B1 ZnO | PBE (remark: without LO-TO splitting) | ω_max(Γ): 211 cm⁻¹ [expt.: ZnO (P63mc): highest zone-centre phonon 552 cm⁻¹ (the silent B1 mode, at 10 K, by inelastic neutron scattering, on a single crystal)]
TiMo3Al2C2 [P3m1] | SevenNet-l3i5 (machine-learned potential) | lowest optical phonon frequency at Γ (imaginary shown as negative): 56.53 cm⁻¹
HfZrCSi [P4/mmm, tetragonal] | r2SCAN | formation energy from the elements: -0.50 eV per atom
half-Heusler ScAuSn | PBEsol | lowest optical phonon frequency at Γ (imaginary shown as negative): 153.1 cm⁻¹ | directionally averaged lattice thermal conductivity κL at room temperature: 11.24 W/(m K) | average lattice thermal conductivity of the isotopically pure crystal at room temperature: 11.35 W/(m K) [expt.: thermal conductivity 11 W/(m K) (polycrystal, 295 K, less the electrons' part, flash diffusivity with Dulong-Petit heat capacity)]
W2Si3 [I4/mmm, tetragonal] | PBEsol | out-of-plane (c-axis) ρλ product: 12.20 10⁻¹⁶ Ω m²
AgPd3 [Pm-3m] | PBE | DOS near EF (about ±0.4 eV): 0.972 states/eV per atom
wurtzite MgTe | PBEsol (remark: doubtful) | linear thermal expansivity along c at room temperature: 0.399 10⁻⁶/K
Al3Ag [P4/mmm, tetragonal] | LDA | formation energy from the elements: -0.04 eV per atom
KLaO2 [R-3m, rhombohedral] | rSCAN | theoretical smallest direct gap: 4.236 eV
ordered Mg0.25Zn0.75Te [P-43m, cubic] | r²SCAN+D3(BJ) (remark: doubtful: it includes the strain energy of another functional's geometry) | formation energy from the elements: -0.64 eV per atom
Ru2GeSi [Fm-3m] | SevenNet-0 (machine-learned potential) | lowest optical phonon frequency at Γ (imaginary shown as negative): -62.67 cm⁻¹
CoPtNiAl3 [P4mm] | PBEsol | intrinsic resistivity at 300 K: 11.6 μΩ-cm
KF [Fm-3m, cubic], (001) biaxial strain, ε = +1% | PBEsol+D3 | volume: 18.6 Å^3/atom [expt.: unstrained KF (Fm-3m): volume 19.11 Å³/atom (diffraction)]
B2AsSb [R3m, rhombohedral], +3% axial strain along [0001] at fixed cross-section | PBE0@PBE | theoretical energy band gap: 1.79 eV
CaMg2Sb2 [P-3m1, trigonal], under 2 GPa pressure | PBEsol | CBM effective mass: 0.29 m₀
L12 Ag3In | PBE | Fermi velocity averaged over the Fermi surface: 11.81 10⁵ m/s | polycrystalline shear modulus in the Voigt-Reuss-Hill approximation: 20.50 GPa | VRH Young's modulus: 56.64 GPa | C11: 92.04 GPa | C12: 73.73 GPa | C44: 34.85 GPa [expt.: Ag3In (alloy, P63/mmc): Young's modulus 82.3 GPa (303 K, nanoindentation)]
2H-SiC [P6_3mc, hexagonal], under 4 GPa pressure | PBEsol | C33: 569.0 GPa | C44: 151.4 GPa | Poisson's ratio from the Hill-averaged bulk and shear moduli: 0.188 | aggregate compressional wave velocity VP: 12.20 km/s | speed of sound (shear waves, polycrystal): 7.562 km/s | elastic Debye temperature θD: 1146 K [expt.: SiC (adamantine) at ambient pressure: Debye temperature 1185 K (single crystal); SiC (phase not stated) at ambient pressure: Poisson's ratio 0.14 (ceramic grade SiC-3), longitudinal speed of sound 12099 m/s (ceramic), transverse speed of sound 7.8 km/s (ceramic, armour-grade tile, density 3.154 g/cm3, ultrasonic)]
rock-salt BaS [Fm-3m], +2% biaxial strain in the (001) plane | PET-OMAD-S (machine-learned potential) | volume: 33.0 Å^3/atom [expt.: unstrained BaS (Fm-3m): volume 32.58 Å³/atom (diffraction)]
AlH3 [R-3c] | PBEsol | CBM effective mass: 0.32 m₀
Nb2Si2CN [P4mm] | PBEsol | C33: 339.4 GPa | C44: 131.6 GPa | unscreened plasma energy averaged over polarisation directions: 5.835 eV | Drude ħω_p (ab-plane component): 6.064 eV | ωp ∥ c: 5.348 eV | product of resistivity and electron mean free path, averaged over directions: 10.11 10⁻¹⁶ Ω m²
BaCd3F8 [Pm-3m] | PBEsol | crystallographic density Dx: 5.973 g/cc | avg. NN distance rNN: 2.392 angstrom | lattice parameter a: 5.585 angstrom | average distance from Cd to its 8 nearest neighbors: 2.377 angstrom | average distance from Ba to its 8 nearest neighbors: 2.552 angstrom
ZrAl2 [P6/mmm, hexagonal] | r2SCAN | formation energy from the elements: -0.49 eV per atom [expt.: ZrAl2 (P63/mmc): formation enthalpy -40.8 kcal/mol, or -0.59 eV/atom (298 K)]
hexagonal TiB2, under 7.5 GPa pressure | PET-OMAD-S (machine-learned potential) | bulk modulus: 271 GPa [expt.: TiB2 (P6/mmm) at ambient pressure: bulk modulus 244 GPa]
rocksalt PbS | B3LYP | theoretical energy band gap: 1.47 eV [expt.: band gap 0.4 eV (galena)]
rock-salt NbC [Fm-3m], +0.8% biaxial strain in the (001) plane | revPBE | volume: 11.5 Å^3/atom [expt.: unstrained NbC (Fm-3m): volume 11.16 Å³/atom (diffraction)]
Zn4Te3S [P-43m] | PET-OMAD-S (machine-learned potential) | speed of sound (shear waves, polycrystal): 2.122 km/s | elastic Debye temperature θD: 239.4 K
rocksalt LiBr [Fm-3m, cubic] | PET-OMAD-S (machine-learned potential) | bulk modulus: 30 GPa [expt.: bulk modulus 24.27 GPa (NaCl structure, Murnaghan fit to 45 kbar, piston displacement compression)]
AlBP2 [P-4m2, tetragonal], (110) biaxial strain, ε∥ = -2.25%, ε⊥ = 0 | TASK | theoretical energy band gap: 0.94 eV
c-BN, (110) biaxial strain, ε∥ = -3%, ε⊥ = 0 | GW (G₀W₀@PBE) | theoretical energy band gap: 5.79 eV [expt.: unstrained BN (cubic, F-43m): band gap 6.4 eV]
L12 TiRh3 | SCAN | formation energy from the elements: -0.71 eV per atom
HfPtSi [F-43m, cubic] | SevenNet-l3i5 (machine-learned potential) | aggregate compressional wave velocity VP: 4.060 km/s | speed of sound (shear waves, polycrystal): 1.710 km/s | elastic Debye temperature θD: 216.1 K
hexagonal close-packed Lu | PBEsol | volume: 27.5 Å^3/atom [expt.: volume 29.69 Å³/atom (diffraction)]